| Formula | Symmetry | Case | Theory | Remark | Result | measured |
|---|---|---|---|---|---|---|
| pyrite-type zinc diselenide | - | - | DFT-HSE06 | - | calculated direct band gap 1.95 eV; calculated energy gap including spin-orbit interaction 1.65 eV | - |
| Nd2PtO4 | Cmce | - | DFT-HSE06 | 4f levels left out | calculated direct band gap 2.12 eV; calculated energy gap including spin-orbit interaction 1.96 eV | - |
| YbAG (ytterbium aluminum garnet) | - | - | DFT-r2SCAN | the magnetic order is undecided | largest atom-resolved magnetic moment 0.92 μB; μ_0M_s 0.00 T; magnetic energy difference ΔE = E_other − EFM (lowest-energy other order) 0.0 meV per magnetic atom | - |
| (0001) Ti4VSi3 surface | P-31m | - | DFT-r2SCAN | - | vacuum work function 3.4 eV | - |
| (021) LaBiO4 surface | C2/c | - | DFT-r2SCAN | - | surface energy σ 0.7 J m-2 | - |
| YZr4N4 | Cm | - | r2SCAN+rVV10 | - | formation energy -1.8 eV/atom | - |
| MgZn3Se4 | I-42m | - | r2SCAN+rVV10 | - | elongation of the equilibrium morphology 1; flatness of the equilibrium crystal habit 1.02; fraction of the Wulff shape covered by the predominant {hkl} family 66 %; ⟨γ⟩_Wulff 0.57 J m-2; formation energy ΔEf for a 5 nm crystallite -0.863 eV/atom; sphericity Ψ of the equilibrium particle shape 0.909 | - |
| TaRu3 | P6_3/mmc | - | DFT-r2SCAN | - | formation energy -0.2 eV/atom | - |
| (20-1) Ba3O2Br surface | P2_1/m | - | DFT-r2SCAN | perhaps lowered by a distortion | surface energy σ 0.3 J m-2 | - |
| Zr3Zn3N | Fd-3m | - | DFT-r2SCAN | - | theoretical density 7.29 g/cm³; energy relative to the most stable decomposition products -23 meV per atom; cohesive energy 4.60 eV/atom; N(EF) 0.54 per eV per atom | - |
| (10-11) gallium(III) sulfide surface | R-3m | - | r2SCAN+rVV10 | perhaps lowered by a distortion | surface energy σ 0.4 J m-2 | - |
| β-tellurium dioxide | Pbca | - | r2SCAN+rVV10 | - | mean atomic volume 15 A^3/atom | volume = 15.36 Å³/atom (diffraction) |
| MgNb2O6 | P21/c | - | DFT-HSE06 | - | formation energy -2.8 eV/atom | MgNb2O6 (Pbcn): formation enthalpy = -2576 kJ/mol (powder, DSC heat of reaction of MgO with Nb2O5) |
| (110) Bi3SbO7 surface | P-1 | - | DFT-r2SCAN | - | surface energy σ 0.4 J m-2 | - |
| Mg3CdSe4 | Pm-3m | - | r2SCAN+rVV10 | - | theoretical density 4.95 g/cm³; energy relative to the most stable decomposition products 31 meV per atom; cohesive energy 3.45 eV/atom | - |
| TlAg7Zn16B8O32 | I-42m | - | r2SCANh | - | calculated energy gap including spin-orbit interaction 1.78 eV; theoretical density 6.49 g/cm³; energy relative to the most stable decomposition products 71 meV per atom | - |
| epsilon-tricopper antimonide | Pmmn | - | DFT-PBEsol | - | net spin moment 0.0 μB/atom | - |
| B20 NiSi | P213 | dilute Ge solute | DFT-r2SCAN | - | E_sol(Ge) 0.57 eV; solution energy of Ge referenced to its chemical potential at saturation 0.57 eV; V(cell with one Ge solute) − V(pristine cell) 3.2 Å3 | - |
| (111) Ni3Si2 surface | Cmcm | spin-restricted | DFT-r2SCAN | - | surface energy σ 2.0 J m-2 | - |
| La2(CN2)3 | R-3c | - | DFT-r2SCAN | - | mean atomic volume 19 A^3/atom | - |
| lanthanum copper oxytelluride | P4/nmm | - | DFT-r2SCAN | - | formation energy -2.1 eV/atom | - |
| BaAg3F6 | Cmmm | (021) surface | DFT-r2SCAN | - | surface energy σ 0.2 J m-2 | - |
| LaMoO5 | P2_1/c | - | DFT-r2SCAN | - | bulk modulus K 47 GPa | - |
| TiIn23Al8P32 | P-42m | - | r2SCANh | - | formation energy -0.5 eV/atom | - |